We ran HSE06+D3(BJ) on trigonal Ti₃S₄Se₂ in P3m1, No. 156 and found that its computed band gap is 0.0 eV.
When trigonal Ge₂Bi₂O₅ in P3̄m1, No. 164 is calculated with DFT-r2SCAN, the computed band gap is 0.0 eV.
We ran M05 on orthorhombic SiGe₃S₄Se₄ in Imm2, No. 44 and found that its computed band gap is 3.2 eV.
When SrCaPbSnO6 in Pc is calculated with r2SCANh, the computed band gap is 2.6 eV.
We ran rev-vdW-DF2 on GaAlSeS in P3m1 (-1% biaxial strain in the (0001) plane) and found that its computed band gap is 1.4 eV.
We ran DFT-HSE06 on orthorhombic InGa₆As₅Sb₂ in Imm2, No. 44 and found that its computed band gap is 0.5 eV.
When HfMo2C3 in P-3m1 is calculated with PBEsol+DMFT, the computed band gap is 0.0 eV.
We ran HISS on TiRuFeGe in F-43m (+3% uniaxial strain along [001], other dimensions held) and found that its computed band gap is 1.7 eV.
We ran DSH on tetragonal BaMgZrSe₄ in P4/nbm, No. 125 (+2.4% biaxial strain in the (001) plane, other dimensions held) and found that its computed band gap is 4.2 eV.
As measured, unstrained Ta2O5 (Amm2) has a band gap of 4.0 eV (powder, diffuse reflectance). When Ta2O5 in Pmmn (-3% uniaxial strain along [010]) is calculated with vdW-DF-cx, the computed band gap is 2.5 eV.
We ran DFT-HSE06 on LaTe2 in Pmmn (on the lattice of LaSe2) and found that its computed band gap is 0.0 eV.
We ran DFT-r2SCAN on tetragonal Tl₂ZnF₄ in I4/mmm, No. 139 and found that its computed band gap is 4.0 eV.